Simulation summary

In experiments on Ga5La3O14Sn (P321), the band gap is 4.6 eV (UV-vis absorption edge). Ga5La3O14Sn (P321) was studied in GW (G0W0 from r2SCAN), where its computed band gap equals 5.47 eV.
Within r2SCAN, the (001) facet of CoGa2Ti (Cmcm) (12.3 Å film) is found to have a computed band gap of 0.00 eV.
Within r2SCAN+rVV10, the (010) facet of Cd3Se3TeZn (Cm) (8.6 Å film) is found to have a computed band gap of 1.96 eV.
The (110) facet of AgLa3O6 (P2/m) (12.7 Å film) was studied in HSE06, where its computed band gap equals 2.46 eV.
AgCa2ScTe4 (P2/m) was studied in r2SCAN, where its computed band gap equals 0.43 eV.
The (11-20) facet of F6RuTl (R-3m) (11.5 Å film) was studied in HSE06, where its computed band gap equals 2.42 eV.
Within HSE12, Bi2CaO6Sr (R3) is found to have a computed band gap of 1.58 eV.
The (010) surface of NiCu5 (Amm2) (6.3 Å film) was studied in r2SCAN+rVV10, where its computed band gap equals 0.00 eV.